We ran DFT-HSE06 on ilmenite-type zinc metastannate (biaxial ε∥ = +3%, (0001) plane) and found that its calculated Eg^dir is 2.946 eV. Measurements on unstrained ZnSnO3 (R-3) find a band gap of 3.7 eV (powder, optical absorption).